Simulation summary

Formula; Space group; Case; Functional; Remark; Result; experiment
(010) CrSb2 surface; Pnnm; 10.3 Å film; PBEsol; not the ground state; magnetization M 1.05 Bohr magnetons per atom; -
full-Heusler MnNi2Sb; -; substitutional Pd on the Ni site, 1 in 16; PBEsol; -; substitutional energy -0.05 eV; -
(010) TiTa surface; Cmmm; 13.9 Å film; MACE-MPA-0 (machine-learned potential); -; surface energy γ 1.83 J/m^2; -
PtCu3; P2/m; -; r2SCAN; -; DOS within ~0.2 eV of EF 0.324 states/eV per atom; -
PbSiC2; P-4m2; In substituting for Si, 1 in 8; LAK; -; "calculated largest gap near EF 1.216 eV; calculated electronic gap between occupied and empty levels 0.000 eV"; -
SiGe2N4; I-42d; neutral N interstitial, 28-atom cell; r2SCAN+D3(BJ); -; "M_tot per cell 1 μB; largest local magnetic moment (spin contribution) 0.355 μB"; -
B3 AlAs; -; -; HSE06@PBE; -; calculated band gap Eg 2.14 eV; band gap 2.15 eV (zincblende, 298 K)
tungstenite (WS2); P63/mmc; neutral W-on-S antisite defect, 24-atom cell; rev-vdW-DF2; -; "M_tot per cell 2.003 μB; largest local magnetic moment (spin contribution) 1.289 μB"; -
RbMg4LuSb4; P2/m; -; PBEsol; -; "lattice constant a 7.583 Å; unit cell dimension b 4.651 Å; cell length c 8.160 Å; density 4.874 g/cc; mean nearest-neighbour distance 2.902 Å; Lu–neighbour distance averaged over the 6 closest atoms 3.173 Å"; -
ordered Mg0.5Cd0.5Te; P3m1; substitutional Bi on the Te site (next to 3 Cd and 1 Mg), 1 in 18; PBE; -; "lattice constant a 4.634 Å; cell length c 7.638 Å; average bond length at the dopant site (4 nearest neighbors) 2.892 Å; volume change per atom 0.401 %"; -
(11-20) GaAlO3 surface; R3c; 4.9 Å film; PBE; -; calculated band gap Eg 1.91 eV; GaAlO3 (alloy, R-3c): band gap 6.45 eV (film, XPS energy-loss onset)
ordered GaTe0.375Se0.375S0.25; Pm; -; r2SCAN; -; calculated band gap Eg 1.10 eV; -
Ge2SiC3; Cm; neutral Si-on-C antisite (site 3 of 3), 36-atom cell, from the pure elements; LDA; doubtful: it includes the strain energy of another functional's geometry; formation enthalpy 0.32 eV; -
rock-salt TaC; Fm-3m; -; PBE; -; "lattice constant a 4.478 Å; density 14.27 g/cc; mean nearest-neighbour distance 2.239 Å; shortest interatomic distance d_min 2.239 Å"; a = 4.455 Å, density 14.5 g/cm³ (cubic, 293 K)
(100) Pb3CdTe4 surface; C2/m; 14.6 Å film; PBEsol; -; ionisation energy 4.18 eV; -
SbP; Aem2; 2D slab, 1 layer; LDA; doubtful; ionisation energy 4.66 eV; -
ordered BaTi0.5Hf0.5O3; Fm-3m; -; MACE-MPA-0 (machine-learned potential); -; cell volume per atom 14.0 Å3/atom; -
InS; P63/mmc; sheet, 2 layers; PBEsol; -; me* 0.21 m_e; -
IrCoGeSi; -; film with its surfaces parallel to the (100) planes, about 14 Å thick (on the ordered crystal's own axes), with Pd for the outermost Ge; r2SCAN; doubtful; work function Φ 4.62 eV; -
(100) GaPO4 surface; I-4; 9.9 Å film; MACE-MPA-0 (machine-learned potential); -; surface energy γ 0.85 J/m^2; -
PtPdSe2S2; P-1; neutral S-on-Se antisite (next to 2 Pd and 1 Se), 24-atom cell; PBE0@PBE; doubtful: the k-points may have missed a band edge, or a crossing of bands; "calculated largest gap near EF 1.626 eV; calculated electronic gap between occupied and empty levels 1.626 eV"; -
ordered W0.5Mo0.5Se2; P-3m1; neutral Se-on-Mo antisite defect, 36-atom cell, from the pure elements; PBE+D3(BJ); doubtful; formation enthalpy 4.89 eV; -
ordered Ge0.5Si2.5N4; I-4; neutral Si vacancy (site 2 of 2), 28-atom cell; PBE; -; "average outward breathing displacement of the defect's nearest neighbours 0.124 Å; greatest distance moved by any host atom 0.200 Å"; -
LaFe4P12; Im-3; substitutional As on the P site, 1 in 24; PBE; -; substitutional energy 0.54 eV; -